Simulation summary

| Crystal | Space group | Functional | Result |
|---|---|---|---|
| CsLa3In2Se6 | P-1 | r²SCAN | density 4.83 g/cm³; energy above competing phases 58 meV/atom; cohesive energy 4.44 eV/atom |
| Li₄N₆Si₂Sr₃ | Cm | an estimate of Ce³⁺'s light (PBEsol ΔSCF and a learned potential's force constants, scaled to measurement) | estimated energy of Ce³⁺'s 5d-4f emission 1.49 eV |